Simulation summary

- trigonal Ge2SbGaTe5 in P3m1, #156: DFT (LDA) volume 27.0 Å³ per atom
- monoclinic ordered Ga0.5Al0.5P0.5Sb0.5 in Pm, #6: PET-OMAD-S (machine-learned potential) volume 24.2 Å³ per atom
- hexagonal CuSe in P63mc, #186: PBE+D3(BJ) volume 19.9 Å³ per atom; vs measured: CuSe (P63/mmc): volume 19.31 Å³/atom (diffraction)
- Pd3NiTe4 in R3m: rev-vdW-DF2 volume 22.1 Å³ per atom